First-principles data

compound  space group  functional  result  lab value
LaRh6ZnGe3  P-6m2  PBE  volume per atom 16 Å³ per atom  -
Ba2PdAg  Fm-3m  r2SCAN+rVV10  ρ_calc 6.74 g cm⁻³; ΔE vs. competing phases 36 meV/atom; cohesive energy of the solid 3.38 eV/atom; N(EF) 0.48 per eV per atom  -
orthorhombic neodymium gallate  -  r2SCAN  bulk modulus B0 187 GPa  bulk modulus = 177 GPa (isothermal equation of state from diffraction to 8.1 GPa)
GaP with 45% InP, doped with 10^17 cm⁻³ Mg, grown at 900 °C with anion share 0.5 and 10^−1 bar of hydrogen, annealed at 475 °C  -  VASP (PBEsol with hybrid band edges)  common logarithm of the number of holes per cubic centimeter 16.98; acceptor binding energy 0.0365 eV; solute supersaturation Δμ -0.580 eV  -